- Nb3Mo3Ge2Si [P-62m, #189]: GGA-PBEsol (remark: without LO-TO splitting) top zone-centre optical mode 463 cm^-1
- intermetallic NbRh2 [Cmmm, #65]: GGA-PBEsol (remark: without LO-TO splitting) top zone-centre optical mode 242 cm^-1
- NbRuRhPt [Pmmm], on the lattice of MoRuRhPt: LDA (VWN) calculated band gap 0.00 eV
- GdInO3 (gadolinium indate) [R-3c, #167]: MACE-MPA-0 (machine-learned potential) lowest q = 0 optical phonon frequency ν_opt (minus sign if imaginary) -163.4 cm^-1
- strontium manganese oxide (Sr2MnO3) [Immm, #71], -0.5% uniaxial strain parallel to [010]: r²SCAN lowest q = 0 optical phonon frequency ν_opt (minus sign if imaginary) 125.5 cm^-1
- intermetallic SrCuSn3 [I4mm, #107]: r²SCAN density of states within about 0.2 eV of the Fermi energy 0.261 states/eV per atom, isotropically averaged Drude plasma energy 5.100 eV, intraband plasma frequency ωp (E ∥ ab) 6.040 eV, unscreened plasma frequency along c 2.249 eV, orientationally averaged ρλ figure of merit 20.54 10⁻¹⁶ Ω m², in-plane ρλ product 15.22 10⁻¹⁶ Ω m²
- titanium aluminum antimonide (Ti2AlSb3) [P-4m2, #115]: rSCAN mean atomic volume 20.4 Å³ per atom
- ordered InSb0.5P0.5 [P-4m2, #115]: TASK calculated band gap 0.53 eV
- Sr2SiO4 (distrontium silicate) [P2_1/m, #11]: AM05 mean atomic volume 14.8 Å³ per atom
- intermetallic Mg5PdIn [P4/mmm, #123]: LDA density of states within about 0.2 eV of the Fermi energy 0.339 states/eV per atom
- BaGaSiF [P4/nmm, #129]: BLYP (remark: doubtful) density of states within about 0.2 eV of the Fermi energy 0.124 states/eV per atom
- ordered Ti2Ta0.5Nb0.5Mo3 [Cm, #8]: AM05 (remark: doubtful: it includes the strain energy of another functional's geometry) ΔH_mix relative to Ti2NbMo3 (Amm2) and Ti2TaMo3 (Amm2) 0.273 meV per atom
- ordered CuSn0.5Si0.5O3 [Pmm2, #25]: N12 (remark: not the ground state) magnetic moment per atom 0.20 Bohr magnetons per atom
- aluminum tungsten oxide (Al2WO6) [P-31m, #162], -3.6% biaxial strain parallel to (0001): HSE calculated band gap 4.15 eV
- Cs2MgGeTe4 [I-42m, #121]: r²SCAN mean atomic volume 39.1 Å³ per atom
- Ta4ZnPd5 [Cmmm]: PET-OMat-S (machine-learned potential) lowest q = 0 optical phonon frequency ν_opt (minus sign if imaginary) 68.02 cm^-1
- gallium aluminum antimonide (Ga2AlSb3) [I-4m2, #119], under uniaxial strain of +3.6% in the [100] direction, other dimensions fixed: GGA-PBEsol (remark: doubtful: the gap is so narrow that the bands may be crossed or inverted) calculated smallest valence-to-conduction band gap at the same k-point 0.088 eV
- TaSe2 [R-3m], -1.5% uniaxial strain along [11-20]: HSE06+D3(BJ) calculated band gap 0.00 eV; vs observed: unstrained TaSe2 (P63/mmc): band gap 0 eV (a metal, no gap)
- ScCuSe2 [C2/m]: HSE calculated band gap 1.56 eV
- CuAu-ordered copper indium disulfide: r2SCAN+D3(BJ) mean atomic volume 20.9 Å³ per atom; vs observed: CuInS2 (I-42d): volume 21.22 Å³/atom (diffraction)
- intermetallic LiRh2In [Fm-3m, #225]: r²SCAN lowest q = 0 optical phonon frequency ν_opt (minus sign if imaginary) 144.0 cm^-1
- intermetallic BaPdInGa [R3m, #160]: GGA-PBEsol compression modulus 53 GPa
- B31 nickel monosilicide: HSE12s (remark: doubtful: it relaxed to a cell whose proportions differ from the given one's by over 8%) calculated band gap 0.00 eV; vs observed: band gap 0 eV (metallic, no gap)
- ordered InTe0.5S0.5 [Pmn2_1, #31], -1% uniaxial strain parallel to [001]: r²SCAN maximum distance from S to its first-shell neighbors 2.601 angstrom, average transverse strain 0.774 %